First-principles data

ZrSnGeSiO8 in Imm2; DFT (r2SCAN); volume 11 Å³ per atom
Mg2SO in P4/mmm; DFT (PBEsol); volume 14 Å³ per atom
ZrTiO4 in C2/m; PET-OMAD-S (machine-learned potential); volume 13 Å³ per atom
Ni3Ga2Sn2 in C2/m; PET-OMat-S (machine-learned potential); volume 17 Å³ per atom
Hf2ZrMoPb2 in Immm; PET-MAD-S 1.6 (machine-learned potential) (remark: doubtful: it relaxed to a cell whose proportions differ from the given one's by over 8%); volume 22 Å³ per atom
orthorhombic InS; DFT (PBEsol); volume 23 Å³ per atom [lab value: volume = 23.29 Å³/atom (diffraction)]
Al2SbAs in P-4m2; DFT (PBE); volume 27 Å³ per atom
AlGa2As2Sb in P1; DFT (PBE); volume 26 Å³ per atom
MgCo6Si4Ge2 in P3m1; DFT (PBEsol); volume 12 Å³ per atom
NiCu3 in C2/m; DFT (r2SCAN); volume 11 Å³ per atom
MgCd2PAs in P3m1; PET-OMat-S (machine-learned potential); volume 22 Å³ per atom
Cd3HgTe4 in P-43m; Stillinger-Weber (force field); volume 34 Å³ per atom
TaNbSe8 in P422; DFT (PBEsol); volume 22 Å³ per atom
rocksalt RbCl; DFT (r2SCAN); volume 36 Å³ per atom [lab value: volume = 35.60 Å³/atom (diffraction)]
Au4PbSiP4 in Amm2; PET-OMat-S (machine-learned potential); volume 21 Å³ per atom
CdZnP2S6 in C2; PBE+D3(BJ); volume 20 Å³ per atom
PbCdSTe in Cm; RPBE; volume 29 Å³ per atom
Ta2W2CN3 in P3m1; PET-OMat-S (machine-learned potential); volume 11 Å³ per atom
GeSi5P8 in Pm; DFT (PBE); volume 21 Å³ per atom
GaB3As4 in P-43m; DFT (LDA); volume 15 Å³ per atom
InB2AlP4 in Amm2; DFT (r2SCAN); volume 17 Å³ per atom
YInN2 in I4_1/amd; MACE-MPA-0 (machine-learned potential); volume 14 Å³ per atom
BiSbSe3 in R3m; r2SCAN+D3(BJ); volume 28 Å³ per atom
TiZr2SiO8 in C2/m; DFT (PBE); volume 11 Å³ per atom